Calculations on Fe2As in P4/nmm with DFT-PBEsol yield a net spin moment of 1.1 Bohr magnetons per atom.
Calculations on Cd₆S₃SeTe₂ in P3m1 (ε_[112̄0] = +1.5%, uniaxial) with Stillinger-Weber (force field) yield a volume per atom of 28 Å³/atom.
Calculations on O3-type sodium chromium disulfide in R3̄m with DFT-PBEsol yield a calculated band gap of 0.9 eV.
With DFT (LDA), we obtain for Be₂YN₂Cl in P6̄m2 ((0001) biaxial strain, ε = +0.8%) an effective mass of electrons of 1.05 m₀.
Calculations on ZrTi₃Si₄ in Pmm2 with DFT-PBEsol yield a volume per atom of 15 Å³/atom.
Calculations on a two-dimensional (2D) nanosheet of MoSeTe (uniaxial strain of +1.2% in the sheet plane, transverse to the shortest primitive vector) with HSE06@PBE yield a calculated band gap of 1.5 eV.
With GW (G0W0 from PBE), we obtain for Ge2SSe in Pmn21 (-1.5% uniaxial strain along [100]) a calculated minimum direct band gap of 1.400 eV. As measured, unstrained Ge2SSe (alloy, Pnma) has a smallest direct gap of 1.38 eV (polarised absorption and photoreflectance).
With PBE0@PBE, we obtain for GaAl7N8 in P3m1 (at 4.5 GPa) a calculated band gap of 5.5 eV.
With SevenNet-0 (machine-learned potential), we obtain for FePtPdNi in Pmmm ((010) biaxial strain, ε = -3.6%) a volume per atom of 13 Å³/atom.
With PBE+U, we obtain for Na2Li2MnO4 in Cmcm an E_form of -1.8 eV/atom.
Calculations on GeCu₂O₄ in I4̄2m with DFT-PBE yield a DOS within ~0.2 eV of E_F of 0.467 states/eV per atom.
With DFT-PBE, we obtain for CuInO₂ (copper indium oxide) in P4mm a DOS within ~0.2 eV of E_F of 0.366 states/eV per atom and an average Fermi velocity of 4.911 10⁵ m/s.
Calculations on Na₂MoO₄ (sodium molybdate) in Fd3̄m ((001) biaxial strain, ε = -1%) with DFT-r2SCAN (remark: without LO-TO splitting) yield an ω_max(Γ) of 914 cm-1. Experimentally, unstrained Na2MoO4 (cubic spinel, Fd-3m) has a highest zone-centre phonon of 888 cm⁻¹ (powder, 300 K, Raman spectroscopy).
Calculations on MgHgS₂ in R3m (ε_[112̄0] = -2.4%, uniaxial) with DFT (LDA) yield a calculated band gap of 0.6 eV.
With DFT-r2SCAN, we obtain for Nb₃Mo₃PtAl in R3 an E_form of -0.3 eV/atom.
With PBE+D3(BJ), we obtain for Ga₃PAs₂ in Cm a volume per atom of 22 Å³/atom.
Calculations on Ge₂SiN₄ in Cc (under +3.38% shear between [010] and [001]) with DFT-PBEsol yield an effective mass of electrons of 0.30 m₀.
Calculations on L12 PdCu₃ in Pm3̄m with r2SCAN+SOC yield an E_form of -0.1 eV/atom.
Calculations on TiWO₅ in Pmn2₁ with CHGNet 0.3.0 (machine-learned potential) yield a lowest ω_opt(Γ) (< 0 if imaginary) of 19.34 cm-1.
With DFT-PBEsol, we obtain for GeSb₂O₆ in R3 an E_form of -1.2 eV/atom.
Calculations on Hg4Se3Te in Pmm2 with DFT-PBEsol yield a compression modulus of 49 GPa.
With DFT-HSE06, we obtain for BiFeO₃ (bismuth ferrite) in R3m a largest on-site spin moment of 3.997 μ_B. Experimentally, BiFeO3 (rhombohedrally distorted perovskite, R3c) has an ordered moment of 4.11 μB (single crystal, for Fe).
Calculations on Al2GeSiO7 in Cm (-1.5% biaxial strain in the (001) plane) with DFT-PBEsol yield a d_max from Si to its first coordination shell of 1.691 Å and a strain perpendicular to the (001) plane of 1.189 %.
With PET-OMat-S (machine-learned potential), we obtain for Ta₄CN in P3̄ an E_form of -0.8 eV/atom.
With MACE-MPA-0 (machine-learned potential), we obtain for MgZnO₂ in P3m1 ((0001) biaxial strain, ε = +1.5%) a strain energy of 3.344 meV per atom and an avg. in-plane stress (+ = tension) of 2.822 GPa.
With r2SCAN+rVV10, we obtain for Ge2Ga2Te5 in P-3m1 (+1% biaxial strain in the (0001) plane) (remark: doubtful) a DOS within ~0.2 eV of E_F of 0.316 states/eV per atom and a strain energy of 1.576 meV per atom.
Calculations on Ge (germanium) with PET-OMAD-S (machine-learned potential) yield a G_H of 39.44 GPa, a Young's modulus (Voigt–Reuss–Hill average) of 97.98 GPa, a single-crystal elastic constant C11 of 101.7 GPa, a single-crystal elastic constant C12 of 44.12 GPa, a single-crystal elastic constant C44 of 48.73 GPa and a VRH Poisson's ratio of 0.242. As measured, it has a shear modulus of 54.5 GPa (isotropic aggregate from single-crystal elastic constants), a Young's modulus of 131.6 GPa (isotropic aggregate from single-crystal elastic constants), a C11 of 129.2 GPa (diamond, single crystal), a C12 of 48.3 GPa (diamond, 300 K), a C44 of 66.66 GPa (single crystal, 298 K) and a Poisson's ratio of 0.28.
With DFT-PBEsol, we obtain for CaBe2Ge2-type LaIr₂Si₂ (ε_[001] = -1%, uniaxial) a volume per atom of 17 Å³/atom. As measured, unstrained LaIr2Si2 (I4/mmm) has a volume of 17.18 Å³/atom (diffraction).
With rVV10, we obtain for 2H-tungsten ditelluride in P6₃/mmc a compression modulus of 41 GPa.
Calculations on Rb₂AuGaH₆ in Fm3̄m with MS2 (remark: doubtful: it includes the strain energy of another functional's geometry) yield an E_form of 0.0 eV/atom.
With DFT-PBEsol, we obtain for B₄N₃P in P3m1 a ρ_calc of 3.382 g/cm3, an average nearest-neighbor distance ⟨d_NN⟩ of 1.607 Å, a unit-cell parameter a of 2.688 Å, a c lattice constant of 9.117 Å and an average distance from the B site to its first coordination shell of 1.618 Å.
Calculations on PtNi₅ in Pmmm with DFT-PBE yield an E_form of 0.0 eV/atom.